* tetragonal B4 Tb1 in P4/mbm: PBE0 C33 463 GPa, C44 114 GPa, C66 139 GPa
* Ga1 N1: revPBE (remark: without LO-TO splitting) top zone-centre optical mode 646 cm^-1 [measured: highest zone-centre phonon 692 cm⁻¹ (300 K, inelastic x-ray scattering)]
* tetragonal Ca1 O4 W1 in I4₁/a, at the r2SCAN geometry: QSGW calculated bandgap 7.73 eV
* C15 PrPt₂: AM05 formation energy per atom -1.01 eV atom⁻¹
* zabuyelite (Li2CO3) in C2/c: r2SCAN meta-GGA static dielectric constant ε0 5.1 [measured: static permittivity 4.9 (291 K, at 200 kHz)]
* triclinic O7 V4 in P1̄: HSEsol calculated minimum direct energy gap 1.99 eV [measured: band gap 0.15 eV]
* Hf5Sn3 in P63/mcm: PET-OMat (a learned potential that was trained on PBE), at its own relaxed structure and not DFT's formation energy per atom -0.37 eV atom⁻¹
* fluorite ThO₂: DFT (PBEsol) lattice parameter along the a axis 5.563 Å [measured: a = 5.596 Å (fluorite, 299 K, X-ray)]
* monoclinic ZnWO₄: rev-vdW-DF2 K0 148 GPa [measured: bulk modulus 145 GPa (wolframite, powder, high-pressure x-ray diffraction)]
* Cu3Au-type ScPt₃: BLYP lattice parameter along the a axis 4.079 Å [measured: a = 3.954 Å (diffraction)]
* CoTa2O6 in P42/mnm: PBE+D3 (remark: D3 may have made this false) spin magnetic moment of Co 2.48 μB
* orthorhombic Ag2 Ba1 S4 Sn1 in I222: r2SCAN0 calculated bandgap 2.36 eV [measured: band gap 1.77 eV (powder, UV-Vis-NIR diffuse reflectance)]
* CsSbSe2 in P21/c, on the r2SCAN+rVV10 structure: G0W0@r2SCAN, plus r2SCAN's shift by spin-orbit coupling calculated minimum direct energy gap 2.58 eV
* PbHfO3 in Pbam: vdW-DF-cx lattice parameter along the a axis 5.832 Å, b-axis length 11.718 Å, lattice constant c 8.166 Å [measured: a = 5.856, b = 11.729, c = 8.212 Å (100 K, diffraction, on the paper's own axes)]
* full-Heusler Pd₂MnSn: vdW-DF2 lattice parameter along the a axis 6.633 Å [measured: a = 6.38 Å (L21, 298 K)]
* tetragonal Cd1 I6 Tl4 in P4/mnc, r2SCAN+rVV10 optimized structure: G0W0@r2SCAN, plus r2SCAN's shift by spin-orbit coupling calculated minimum direct energy gap 2.91 eV [measured: optical gap 2.8 eV (at an unstated temperature)]